Computed values

With hybrid DFT (HSE06), we obtain for the Sr_{Nb} defect in fergusonite YNbO4 (1 in every 4 substituted) a calculated largest energy gap near the Fermi level of 2.243 eV, a calculated energy gap between occupied and unoccupied states of 0.293 eV, a total magnetization of the cell of 3 μ_B and a largest atomic spin magnetic moment of 0.636 μ_B. In experiments on undoped YNbO4 (C2/c), the optical gap is 4.1 eV (absorbance spectrum).
Calculations on BaSc2Te4 (space group Cmcm) with hybrid DFT (HSE06) yield a calculated largest energy gap near the Fermi level of 0.844 eV and a calculated energy gap between occupied and unoccupied states of 0.844 eV.
With CAM-B3LYP, we obtain for the V_{Cl}^0 defect (site 2 of 3) in MoS2Cl3 (space group P21/c) (24-atom supercell) a calculated largest energy gap near the Fermi level of 4.829 eV, a calculated energy gap between occupied and unoccupied states of 4.829 eV, a total magnetization of the cell of 1 μ_B and a largest atomic spin magnetic moment of 0.979 μ_B.
With hybrid DFT (HSE06), we obtain for a neutral N vacancy (site 3 of 3) in PbN3Cl (space group P21/m) (40-atom cell) a calculated largest energy gap near the Fermi level of 2.668 eV, a calculated energy gap between occupied and unoccupied states of 0.980 eV, a total magnetization of the cell of 1 μ_B and a largest atomic spin magnetic moment of 0.174 μ_B.
Calculations on the V_{Zn}^0 defect (site 1 of 3) in CdZn3Se4 (space group Cm) (32-atom supercell) with mBEEF yield a calculated largest energy gap near the Fermi level of 1.814 eV and a calculated energy gap between occupied and unoccupied states of 0.000 eV. Measurements on CdZn3Se4 (alloy, F-43m) find a band gap of 2.46 eV (film, 15 K, photoluminescence).
With DSH, we obtain for a neutral S vacancy (3-fold site) in GaSeS (space group P1) (36-atom cell) a calculated largest energy gap near the Fermi level of 2.040 eV and a calculated energy gap between occupied and unoccupied states of 2.040 eV.
With MGGAC, we obtain for Mg4Zn3O7 (space group R3) a calculated largest energy gap near the Fermi level of 3.575 eV and a calculated energy gap between occupied and unoccupied states of 3.575 eV.
Calculations on Cd2Hg2ZnS5 (space group Cm) with DD-r2SCANH yield a calculated largest energy gap near the Fermi level of 1.728 eV and a calculated energy gap between occupied and unoccupied states of 1.728 eV.
With DSH, we obtain for the Cl_{F} defect in LaSF (space group Pnma) (1 in every 8 substituted) a calculated largest energy gap near the Fermi level of 4.588 eV and a calculated energy gap between occupied and unoccupied states of 4.588 eV. In experiments on undoped LaSF (tetragonal, PbFCl type, P4/nmm), the optical gap is 3.0 eV (diffuse reflectance).
Calculations on the W_{Fe} defect (site 2 of 2) in β-FeSi2 (1 in every 8 substituted) with HISS+SOC yield a calculated largest energy gap near the Fermi level of 1.211 eV and a calculated energy gap between occupied and unoccupied states of 1.211 eV. In the lab, undoped FeSi2 (beta (orthorhombic), Cmce) shows a band gap of 0.81 eV (single crystal, 70 K, optical transmission).
Calculations on the O_{S} defect in Cu3NbS2Te2 (space group Cmm2) (1 in every 8 substituted) with hybrid DFT (HSE06) yield a calculated largest energy gap near the Fermi level of 1.796 eV and a calculated energy gap between occupied and unoccupied states of 1.796 eV.
With DFT (r2SCAN), we obtain for the Rh_{Ir} defect in Sr4IrO6 (space group R-3c) (1 in every 4 substituted) a calculated largest energy gap near the Fermi level of 2.166 eV and a calculated energy gap between occupied and unoccupied states of 0.000 eV.